Computed values

According to DFT-PBEsol, Li4MgZnCd2As4 (No. 121) has a bulk modulus of 53 GPa.

According to DFT-HSE06, a Ni-for-Si substitution in Ru2Si (No. 62) (site fraction 1/8) has a mean density of states in a window of roughly ±0.4 eV centred on EF of 0.549 states/eV per atom.

According to DFT (LDA), In3Se4(110) (No. 12) (11.4 Å thick layer) has an E_vac − EF of 4.68 eV.

According to DFT-r2SCAN, La4N2O3 (No. 12) has an a-axis length of 12.21 Å, a b-axis length of 3.696 Å and a length of lattice vector c of 9.390 Å.

According to DD-r2SCANH, a neutral vacancy on the O sublattice (3-fold site) in NiBi2PtO6 (No. 146) (supercell of 30 atoms) has a calculated largest gap near EF of 1.711 eV, a calculated HOMO-LUMO gap of 1.711 eV, a cell spin magnetic moment of 6 μB and a largest on-site spin moment of 1.698 μB.

According to DFT-PBEsol, Sc4MnCrCo6 (No. 12) has a ρ of 6.653 g/cm³, a ⟨dNN⟩ of 2.506 Å, an a-axis length of 12.70 Å, a b-axis length of 4.214 Å, a length of lattice vector c of 7.298 Å and a conventional-cell β of 125.1 deg.

According to DFT-r2SCAN, a neutral vacancy on the N sublattice (site 1 of 8) in ordered In0.875Al0.125N (No. 156) (supercell of 48 atoms) has a mean outward NN displacement Δr around the defect of -0.081 Å and a greatest distance moved by any host atom of 0.098 Å.

At the PET-OMAD-S (machine-learned potential) level, MgSn2 (C2/m) (remark: doubtful: it relaxed to a cell whose proportions differ from the given one's by over 8%) shows an average volume per atom of 24.3 Å³/atom.

According to DFT-r2SCAN, a neutral vacancy on the Sn sublattice in a sheet of SnZnTe2 (36-atom cell, chemical potentials of the pure elements) has a defect formation energy of 1.66 eV.

According to TM, a Ni-for-Al substitution in RuAl2 (No. 139) (site fraction 1/18) (remark: doubtful: it includes the strain energy of another functional's geometry) has a substitution energy E_sub of 1.33 eV.

At the PET-OMAD-S (machine-learned potential) level, Cs2K2HgSb2 (No. 166) shows a wavenumber of the lowest-lying optical phonon at the Brillouin zone centre (negative if imaginary) of -32.61 1/cm.

At the DFT-r2SCAN level, TaPd(110) (No. 129) (11.6 Å thick layer) shows a surface energy per unit area of 2.27 J/m².

According to DFT-r2SCAN, Hf3Si2 (No. 127) has an a-axis length of 6.991 Å, a length of lattice vector c of 3.659 Å, a ρ of 10.99 g/cm³, a ⟨dNN⟩ of 2.619 Å and an average distance between Hf and its 4 nearest neighbours of 2.758 Å. In experiments on Hf3Si2 (P4/mbm), a = 6.988, c = 3.675 Å (X-ray diffraction) and the density is 10.92 g/cm³ (U3Si2 type).

At the DFT-HSE06 level, Mn2CuAs2O8(001) (No. 2) (6.2 Å thick layer) shows a calculated energy band gap of 2.89 eV.

At the BEEF-vdW level, a neutral vacancy on the Ti sublattice in a sheet of ZrTi2Sn2Se10 (supercell of 30 atoms) (remark: doubtful: the cell, or its vacuum, may be too small for this result) shows a calculated largest gap near EF of 0.349 eV.

At the r2SCAN+D3(BJ) level, ZrIBr2 (No. 40) shows an a-axis length of 6.301 Å, a b-axis length of 6.856 Å and a length of lattice vector c of 12.50 Å.

At the DFT-PBEsol level, the (100) surface of TiCuGeSi (P4/nmm) (3.6 Å film) shows a surface energy per unit area of 1.64 J/m².

At the r2SCAN+rVV10 level, a Ge-for-S substitution in 2H-NbS2 (No. 194) (site fraction 1/16) shows a substitution energy E_sub of 2.28 eV.

According to DFT-r2SCAN, a (001) film of CaTiF6 (about 8 Å thick) has an ionization potential (IP) of 10.03 eV.

At the DFT-HSE06 level, a neutral vacancy on the Sr sublattice in Sr2Cu3Se2O2 (No. 139) (36-atom cell, chemical potentials of the pure elements) (remark: doubtful: it includes the strain energy of another functional's geometry) shows a defect formation energy of 5.98 eV.

According to optB88-vdW, the (110) surface of YAuAgAl (F-43m) (9.5 Å film) has a mean density of states in a window of roughly ±0.2 eV centred on EF of 0.540 states/eV per atom.

According to PBEsol+DMFT, PrRh2Si2 (I4/mmm) has a long-time d-shell moment in the paramagnet (maximum over sites) of 0.047 μB, an instantaneous d-shell moment (maximum over sites) of 1.187 μB and a quasiparticle mass renormalization of 1.044.

According to DFT-r2SCAN, Mn2Fe5Al(100) (No. 139) (3.9 Å thick layer) has a mean density of states in a window of roughly ±0.2 eV centred on EF of 1.015 states/eV per atom, a spin polarization around the Fermi energy of -56.18 % and a largest on-site spin moment of 3.704 μB.

At the DFT-HSE06 level, In6Ga2P2As5Te (No. 8) (two dopants in close proximity) shows a calculated largest gap near EF of 0.281 eV and a calculated HOMO-LUMO gap of 0.000 eV.

According to DFT-HSE06, a neutral interstitial F atom in In4GaAl2As7 (No. 160) (supercell of 42 atoms) has a calculated largest gap near EF of 0.231 eV and a calculated HOMO-LUMO gap of 0.000 eV.

At the DFT-PBEsol level, a Si-for-O substitution (next to 2 Mo and 2 Ni) in Ni2Mo3O8 (No. 186) (site fraction 1/16) (remark: doubtful: the moment doesn't fit the electron count, so bands are partly filled on this k-mesh) shows a cell spin magnetic moment of 4.247 μB and a largest on-site spin moment of 1.331 μB.

According to DFT-HSE06, TiTa5(100) (No. 11) (10.7 Å thick layer) has a calculated energy band gap of 0.00 eV.

According to DFT-PBEsol, Fe substituting for Ni in Ru4NiAl5 (P4/mmm) (1 in 4) has a mean density of states in a window of roughly ±0.4 eV centred on EF of 0.674 states/eV per atom, a spin polarization around the Fermi energy of -3.14 % and a largest on-site spin moment of 1.004 μB.

At the DFT-PBEsol level, CsKPt2O4(010) (No. 38) (10.2 Å thick layer) shows a surface energy per unit area of 0.13 J/m².

According to WC, BaPtTe (No. 194) has a calculated energy band gap of 0.00 eV.

At the rev-vdW-DF2 level, TiAuAl(11-20) (No. 187) (4.3 Å thick layer) (remark: doubtful) shows a mean density of states in a window of roughly ±0.2 eV centred on EF of 1.404 states/eV per atom.

According to DFT-r2SCAN, FeSb2F8 (No. 12) has a calculated energy band gap of 1.06 eV.